* CsInTe$_2$ (C2/c): r2SCANh volume 44 Å^3/atom; vs lab value: volume 42.56 Å³/atom (293 K, diffraction)
* barium nickel tungstate (Ba$_2$NiWO$_6$) (Fm$\bar{3}$m): optB86b-vdW E$_{form}$ -2.5 eV per atom
* cubic titanium tetrabromide: vdW-DF3-opt2 E$_{form}$ -1.2 eV per atom; vs lab value: formation enthalpy -616.7 kJ/mol (298 K)
* 1T-platinum disulfide (P$\bar{3}$m1): vdW-DF2 (remark: without LO-TO splitting) highest-frequency Γ mode without LO–TO splitting 302 1/cm; vs lab value: PtS2 (P-3m1): highest zone-centre phonon 343 cm⁻¹ (film, Raman)
* Na2ZnGe2S6 (Cc): PBE0 computed E$_g$ (direct) 4.21 eV; vs lab value: band gap 3.25 eV
* δ-titanium hydride: vdW-DF2 net magnetization 0.0 μB per atom
* tetragonal silver indium sulfide: DFT (PBE) E$_{form}$ -0.4 eV per atom
* B4C (Cm): DFT (PBE) volume 7 Å^3/atom